| Compound | Space group | Case | measured | Functional | Remark | Result |
|---|---|---|---|---|---|---|
| trigonal ZrSi$_7$C$_8$ | P3m1, trigonal | - | - | DFT (LDA) | - | calculated band gap E$_g$ 0.81 eV |
| trigonal InGa$_3$Te$_4$ | P3m1, trigonal | uniaxial strain ε = +1% along [1$\bar{1}$00] | - | PBE0@PBE | - | calculated band gap E$_g$ 1.28 eV |
| monoclinic Y$_3$Sc$_4$GaN$_8$ | Pm, monoclinic | - | - | revPBE | - | calculated band gap E$_g$ 0.41 eV |
| orthorhombic Sn$_2$GeSi | C222, orthorhombic | - | - | DFT (LDA) | - | average DOS within approximately ±0.2 eV of the Fermi level 0.421 states/eV per atom; average band velocity magnitude at E$_F$ 10.98 10⁵ m/s |
| SbAlP2 | R3m | - | - | DFT (LDA) | - | mean atomic volume 24.8 Å³/atom |
| trigonal tellurium | P3$_1$21, trigonal | uniaxial strain ε = -4.5% along [1$\bar{1}$00] | - | PBE+D3(BJ) | - | lowest q = 0 optical phonon frequency ν$_{opt}$ (minus sign if imaginary) 74.51 cm-1 |
| orthorhombic V$_2$HfMoO$_8$ | Cmmm, orthorhombic | - | - | DFT (LDA) | - | average DOS within approximately ±0.4 eV of the Fermi level 0.558 states/eV per atom; electron spin polarization in an energy window around E$_F$ 61.10 %; maximum site-projected spin moment 1.285 Bohr magnetons |
| Au4TiS4 | I-42m | - | - | DFT-PBEsol | doubtful | average DOS within approximately ±0.2 eV of the Fermi level 0.046 states/eV per atom |
| Mo2ReS3Se3 | - | 2D slab, biaxial in-plane strain ε = +1% | - | PW91 | doubtful | vacuum work function 4.11 eV |
| Pb2HfZrO6 | P4/mmm | at 16 GPa | - | HSE06@PBE | - | calculated direct gap E$_g$,dir 3.479 eV |
| cubic strontium titanate | - | at a pressure of 3 GPa | SrTiO3 (Pm-3m) at ambient pressure: volume 11.91 Å³/atom (diffraction) | DFT-PBE | - | mean atomic volume 12.0 Å³/atom |
| W6Mo | Fmmm | - | - | DFT-PBEsol | - | average DOS within approximately ±0.2 eV of the Fermi level 0.493 states/eV per atom |
| Cd3Zn3S5Te | P3m1 | - | - | GLLB-SC | - | m$_e$* 0.16 mₑ |
| TiSiO4 | C2 | +1.5% biaxial strain in the (001) plane | - | MACE-MPA-0 (machine-learned potential) | - | mean atomic volume 20.5 Å³/atom |
| NiCo2AgAl2 | P-4m2 | - | - | EAM (force field) | doubtful: it relaxed to a cell whose proportions differ from the given one's by over 8% | lowest q = 0 optical phonon frequency ν$_{opt}$ (minus sign if imaginary) 39.89 cm-1 |
| rhombohedral AgCrSeTe | R3m, rhombohedral | at a pressure of 2 GPa | - | DFT-PBEsol | - | mean atomic volume 25.1 Å³/atom |
| orthorhombic SnSiO$_4$ | Cmmm, orthorhombic | - | - | GW (G₀W₀@PBE) | - | calculated band gap E$_g$ 4.19 eV |
| hexagonal Sn$_2$CGe | P$\bar{6}$m2, hexagonal | - | - | rev-vdW-DF2 | - | average DOS within approximately ±0.2 eV of the Fermi level 0.665 states/eV per atom |
| α-lithium gallate | - | uniaxial strain ε = -0.5% along [0001] | unstrained LiGaO2 (Pna21): band gap 5.6 eV (powder, optical band gap) | GW (G₀W₀@PBE) | - | calculated direct gap E$_g$,dir 6.319 eV |
| rhombohedral BaSrTi$_2$O$_6$ (BST50) | R3m, rhombohedral | +2% isotropic strain within the (0001) plane | - | DFT-PBEsol | - | mean atomic volume 12.7 Å³/atom |
| monoclinic SnSi$_4$C$_2$Ge$_3$ | Cm, monoclinic | - | - | SevenNet-l3i5 (machine-learned potential) | - | mean atomic volume 17.6 Å³/atom |
| tetragonal TeSO$_6$ | I4/mmm, tetragonal | at a pressure of 7.5 GPa | - | DFT-PBEsol | doubtful | average DOS within approximately ±0.4 eV of the Fermi level 0.276 states/eV per atom |
| GaTe (gallium telluride) | - | isolated sheet, uniaxially strained in-plane by +6%, normal to a shortest lattice vector, remaining dimensions unchanged | - | HSE06@PBE | - | IP 5.56 eV |
| HfS2 | - | sheet | - | DFT-HSE06 | - | IP 6.89 eV |